{"compound": "TaNbO5", "space_group": "Pm", "method": "DFT (PBEsol)", "volume [Å³/atom]": 13.7}
{"compound": "ferroelectric orthorhombic HfO2", "system": "pressure: 10 GPa", "method": "DFT (PBEsol)", "volume [Å³/atom]": 10.5, "measured": "HfO2 (P21/c) at ambient pressure: volume = 11.53 Å³/atom (diffraction)"}